Simulation summary

Within DFT (PBEsol), YGa2 intermetallic [P6/mmm, no. 191] (4 GPa) is found to have a calculated energy gap of 0.0 eV. As measured, YGa2 (C32, P6/mmm) at ambient pressure has a band gap of 0 eV (a metal, no gap).
Within revPBE+D3(BJ), BaCd intermetallic [Pm-3m, no. 221] is found to have a calculated energy gap of 0.0 eV.
scandium gallium aluminum nitride (ScGaAl2N4) [P4mm, no. 99] was studied in B3LYP, where its calculated energy gap equals 2.4 eV.
lithium cobalt selenide (LiCoSe2) [R-3m, no. 166] was studied in SCAN, where its calculated energy gap equals 0.8 eV.
Within DFT (PBE), zinc-blende ZnO (+2.4% biaxial strain parallel to (001)) is found to have a calculated energy gap of 0.5 eV. When unstrained ZnO (zinc blende, F-43m) is measured, the band gap is 3.27 eV.
PtCu3 [Pm-3m] (-1.2% uniaxial strain along [001]) was studied in DFT (PBEsol), where its calculated energy gap equals 0.0 eV. In experiments on unstrained PtCu3 (ordered L1_2, Pm-3m), the band gap is 0 eV (metallic, no gap).
Within GW (G₀W₀@PBE), Al2AsSb [P-4m2, no. 115] (+1.5% biaxial strain in (001), no Poisson relaxation) is found to have a calculated energy gap of 1.3 eV.
zinc selenide (ZnSe) (constrained to the ZnS lattice) was studied in RPBE, where its calculated energy gap equals 1.8 eV. In the lab, unstrained ZnSe (phase not stated) shows a band gap of 2.7 eV (300 K, direct; zincblende and wurtzite not distinguished).
Na2Te [Fm-3m] was studied in SCAN, where its calculated energy gap equals 2.6 eV.
Within DFT (PBE), rubidium bismuth sulfide (RbBiS2) [R-3m, no. 166] (constrained to the RbYS2 lattice) is found to have a calculated energy gap of 1.5 eV. As measured, unstrained RbBiS2 (R-3m) has a band gap of 1.36 eV (300 K, thermal gap).
wurtzite ZnS [P63mc, no. 186] was studied in DFT (PBEsol), where its calculated energy gap equals 2.2 eV. As measured, it has a band gap of 3.91 eV (2H, 2 K, gap at Gamma).
wurtzite CdSe [P63mc] (at 1.5 GPa) was studied in AM05, where its calculated energy gap equals 0.6 eV. In the lab, CdSe (hexagonal, P63mc) at ambient pressure shows a band gap of 1.74 eV.
cubic perovskite RbMgF3 [Pm-3m] was studied in GW (G₀W₀@PBEsol), where its calculated energy gap equals 11.3 eV.
Within rSCAN, SiGe [P-3m1, no. 164] (uniaxial strain ε = +2.4% along [0001]) is found to have a calculated energy gap of 0.3 eV. In experiments on Si0.5Ge0.5 (alloy, amorphous), the optical gap is 1.45 eV (film, hydrogenated a-Si,Ge:H, about 50 at.% Ge, glow discharge, Tauc plot).
zinc-blende GaAs [F-43m] (-1.2% uniaxial strain along [110]) was studied in GW (G₀W₀@PBE), where its calculated energy gap equals 1.2 eV. When unstrained GaAs (zincblende, F-43m) is measured, the band gap is 1.4 eV.
AlBN2 [P-4m2, no. 115] (+4.5% biaxial strain parallel to (001)) was studied in HSE06@PBE, where its calculated energy gap equals 4.0 eV.
beryllium telluride (BeTe) [F-43m, no. 216] (uniaxial strain ε = +0.5% along [111]) was studied in hybrid DFT (HSE06), where its calculated energy gap equals 2.6 eV. When unstrained BeTe (zinc blende, F-43m) is measured, the band gap is 2.8 eV (300 K, indirect, optical reflection).
Within DFT (PBE), fcc Ca [Fm-3m] (at 0.5 GPa) is found to have a calculated energy gap of 0.0 eV. Measurements on Ca (Fm-3m) at ambient pressure find a band gap of 0 eV (a metal, no gap).
Within revPBE, CrB-type GaLa [Cmcm, no. 63] is found to have a calculated energy gap of 0.0 eV.
β-Li3Sb (uniaxial strain ε = -0.5% along [111]) was studied in HSE06@PBE, where its calculated energy gap equals 1.2 eV. In the lab, unstrained Li3Sb (β, Fm-3m) shows a band gap of 1.25 eV.
Within GW (G₀W₀@PBE), HfPdPb [F-43m] is found to have a calculated energy gap of 0.6 eV.
rock-salt SrO [Fm-3m, no. 225] (+0.75% biaxial strain parallel to (001)) was studied in GW (G₀W₀@PBE), where its calculated energy gap equals 4.9 eV. In experiments on unstrained SrO (Fm-3m), the band gap is 5.7 eV.
Within PBE0@PBE, CaCN2 [R-3m, no. 166] (+1.5% biaxial strain parallel to (0001)) is found to have a calculated energy gap of 5.5 eV.
Within HSE06@PBE, NaCl-type BaSe is found to have a calculated energy gap of 2.7 eV. When it is measured, the band gap is 3.42 eV (NaCl structure, 2 K, indirect, X-Gamma).
GaSrGeH [P3m1, no. 156] (+1.5% biaxial strain in (0001), no Poisson relaxation) was studied in HSE06@PBE, where its calculated energy gap equals 0.8 eV.
Within GLLB-SC, stishovite (SiO2) (-3.6% strain along the [110] axis, no transverse cell relaxation) is found to have a calculated energy gap of 9.2 eV. Experimentally, unstrained SiO2 (P42/mnm) has an optical gap of 8.75 eV (single crystal, 290 K, optical absorption threshold).
Within DFT (PBEsol), lithium yttrium selenide (LiYSe2) [R-3m, no. 166] is found to have a calculated energy gap of 1.3 eV.
Within rev-vdW-DF2, graphite (C) [P63/mmc, no. 194] (-4.5% strain along the [11-20] axis, no transverse cell relaxation) is found to have a calculated energy gap of 0.0 eV. Experimentally, unstrained C (graphite, P63/mmc) has a band gap of 0.0 eV (0 K).
Within DFT (PBEsol), GaInPAs [R3m, no. 160] is found to have a calculated energy gap of 0.3 eV.
Within HSE06@PBE, BAlP2 [P-4m2, no. 115] is found to have a calculated energy gap of 1.3 eV.
GaBPSb [P3m1] (at 6 GPa) was studied in WC, where its calculated energy gap equals 0.5 eV.
Within LAK, Pt3In intermetallic [Pm-3m, no. 221] (constrained to the Ag3In lattice) is found to have a calculated energy gap of 0.0 eV. Measurements on unstrained Pt3In (Cu3Au type, Pm-3m) find a band gap of 0 eV (a metal, no gap).